{"compound": "Cd3ZnSeTe3", "space_group": "R3m", "system": "-1.5% equibiaxial strain in (10-10)", "method": "Stillinger-Weber (force field)", "remark": "without LO-TO splitting", "maximum zone-center phonon frequency (no LO-TO splitting) [cm⁻¹]": 290}
{"compound": "CrNb", "space_group": "Pm-3m", "method": "DFT (PBEsol)", "remark": "without LO-TO splitting", "maximum zone-center phonon frequency (no LO-TO splitting) [cm⁻¹]": 279}
{"compound": "Cd3HgTe4", "space_group": "Pmm2", "method": "DFT (PBEsol)", "remark": "without LO-TO splitting", "maximum zone-center phonon frequency (no LO-TO splitting) [cm⁻¹]": 153}
{"compound": "LaBrClI", "space_group": "Pm", "system": "[100]–[010] shear strain: +3.38%", "method": "SevenNet-l3i5 (machine-learned potential)", "remark": "without LO-TO splitting", "maximum zone-center phonon frequency (no LO-TO splitting) [cm⁻¹]": 196}
{"compound": "AlBN2", "space_group": "Pm", "system": "+1.2% equibiaxial strain in (100)", "method": "r2SCAN+rVV10", "remark": "without LO-TO splitting", "maximum zone-center phonon frequency (no LO-TO splitting) [cm⁻¹]": 1425}
{"compound": "Mg2Cd4SeTe5", "space_group": "P3m1", "method": "PET-MAD-S 1.6 (machine-learned potential)", "remark": "without LO-TO splitting", "maximum zone-center phonon frequency (no LO-TO splitting) [cm⁻¹]": 304}
{"compound": "As2O2S", "space_group": "C2/c", "method": "DFT (PBEsol)", "remark": "without LO-TO splitting", "maximum zone-center phonon frequency (no LO-TO splitting) [cm⁻¹]": 649}
{"compound": "Sr6AsN", "space_group": "C2/m", "system": "uniaxially strained by -1% along [100]", "method": "DFT (r2SCAN)", "remark": "without LO-TO splitting", "maximum zone-center phonon frequency (no LO-TO splitting) [cm⁻¹]": 273}
{"compound": "Br3F", "space_group": "Cmc21", "method": "HSE06+D3", "remark": "without LO-TO splitting", "maximum zone-center phonon frequency (no LO-TO splitting) [cm⁻¹]": 535}
{"compound": "MnCo2Ga3", "space_group": "P4/mmm", "method": "PET-OMat-S (machine-learned potential)", "remark": "without LO-TO splitting", "maximum zone-center phonon frequency (no LO-TO splitting) [cm⁻¹]": 246}
{"compound": "PbSnO3", "space_group": "R-3", "method": "DFT (PBEsol)", "remark": "without LO-TO splitting", "maximum zone-center phonon frequency (no LO-TO splitting) [cm⁻¹]": 610}
{"compound": "AuInSe2", "space_group": "C2", "method": "DFT (PBEsol)", "remark": "without LO-TO splitting", "maximum zone-center phonon frequency (no LO-TO splitting) [cm⁻¹]": 218}
{"compound": "Ag8Ga", "space_group": "I4/mmm", "method": "SevenNet-l3i5 (machine-learned potential)", "remark": "without LO-TO splitting", "maximum zone-center phonon frequency (no LO-TO splitting) [cm⁻¹]": 133}
{"compound": "CuV2O6", "space_group": "P-1", "system": "+1% strain along [001], no Poisson relaxation", "method": "DFT (r2SCAN)", "remark": "without LO-TO splitting", "maximum zone-center phonon frequency (no LO-TO splitting) [cm⁻¹]": 961}
{"compound": "Heusler MnCo2Sn", "method": "DFT (LDA)", "remark": "without LO-TO splitting", "maximum zone-center phonon frequency (no LO-TO splitting) [cm⁻¹]": 255}
{"compound": "Zn3Se2Te", "space_group": "Pmm2", "method": "Stillinger-Weber (force field)", "remark": "without LO-TO splitting", "maximum zone-center phonon frequency (no LO-TO splitting) [cm⁻¹]": 326}
{"compound": "SiO2", "space_group": "I-42d", "system": "+3% strain along [110], no Poisson relaxation", "measured": "unstrained SiO2 (P42/mnm): highest zone-centre phonon = 966.2 cm⁻¹ (Raman)", "method": "r2SCAN+D3(BJ)", "remark": "without LO-TO splitting", "maximum zone-center phonon frequency (no LO-TO splitting) [cm⁻¹]": 1131}
{"compound": "ScSnIO6", "space_group": "P312", "system": "+1.2% equibiaxial strain in (0001)", "method": "DFT (PBEsol)", "remark": "without LO-TO splitting", "maximum zone-center phonon frequency (no LO-TO splitting) [cm⁻¹]": 603}
{"compound": "Cs2Mg2PBi", "space_group": "P4mm", "method": "DFT (r2SCAN)", "remark": "without LO-TO splitting", "maximum zone-center phonon frequency (no LO-TO splitting) [cm⁻¹]": 286}
{"compound": "ScZrRuPt", "space_group": "F-43m", "method": "hybrid DFT (HSE06)", "remark": "without LO-TO splitting", "maximum zone-center phonon frequency (no LO-TO splitting) [cm⁻¹]": 249}
{"compound": "NbAs2", "space_group": "C2/m", "measured": "highest zone-centre phonon = 300 cm⁻¹ (monoclinic, single crystal, 10 K, polarized Raman scattering)", "method": "DFT (PBEsol)", "remark": "without LO-TO splitting", "maximum zone-center phonon frequency (no LO-TO splitting) [cm⁻¹]": 294}
{"compound": "BaSr3O4", "space_group": "Pm-3m", "system": "-2% biaxial strain in the (001) plane", "method": "LDA+SOC", "remark": "without LO-TO splitting", "maximum zone-center phonon frequency (no LO-TO splitting) [cm⁻¹]": 333}
{"compound": "AgBi3S6", "space_group": "P-1", "system": "uniaxially strained by -1.6% along [010]", "method": "DFT (r2SCAN)", "remark": "without LO-TO splitting", "maximum zone-center phonon frequency (no LO-TO splitting) [cm⁻¹]": 333}
{"compound": "Au3CuAg2", "space_group": "C2/m", "system": "uniaxially strained by -1.5% along [010]", "method": "DFT (r2SCAN)", "remark": "without LO-TO splitting", "maximum zone-center phonon frequency (no LO-TO splitting) [cm⁻¹]": 167}
{"compound": "ordered Ga0.6In0.4Bi", "space_group": "I-4m2", "system": "+2.4% equibiaxial strain in (100)", "method": "PET-OMat-S (machine-learned potential)", "remark": "without LO-TO splitting", "maximum zone-center phonon frequency (no LO-TO splitting) [cm⁻¹]": 164}
{"compound": "HgZnSn2Bi4", "space_group": "I-4", "method": "DFT (PBEsol)", "remark": "without LO-TO splitting", "maximum zone-center phonon frequency (no LO-TO splitting) [cm⁻¹]": 159}
{"compound": "HfSeTe", "space_group": "P3m1", "system": "uniaxially strained by +1.2% along [11-20]", "method": "rVV10", "remark": "without LO-TO splitting", "maximum zone-center phonon frequency (no LO-TO splitting) [cm⁻¹]": 199}
{"compound": "V4MoAl", "space_group": "P4/mmm", "system": "P = 4 GPa", "method": "hybrid DFT (HSE06)", "remark": "without LO-TO splitting", "maximum zone-center phonon frequency (no LO-TO splitting) [cm⁻¹]": 361}
{"compound": "Li4HF3", "space_group": "Pm-3m", "system": "[110]–[001] shear strain: +1.5%", "method": "DFT (PBEsol)", "remark": "without LO-TO splitting", "maximum zone-center phonon frequency (no LO-TO splitting) [cm⁻¹]": 947}
{"compound": "HfZr2N", "space_group": "C2", "system": "uniaxially strained by +0.5% along [100]", "method": "MACE-MPA-0 (machine-learned potential)", "remark": "without LO-TO splitting", "maximum zone-center phonon frequency (no LO-TO splitting) [cm⁻¹]": 472}
{"compound": "CsPdO6Br", "space_group": "P312", "method": "hybrid DFT (HSE06)", "remark": "without LO-TO splitting", "maximum zone-center phonon frequency (no LO-TO splitting) [cm⁻¹]": 695}
{"compound": "CaHOF", "space_group": "R3m", "system": "+1.6% equibiaxial strain in (0001)", "method": "vdW-DF3-opt2", "remark": "without LO-TO splitting", "maximum zone-center phonon frequency (no LO-TO splitting) [cm⁻¹]": 3477}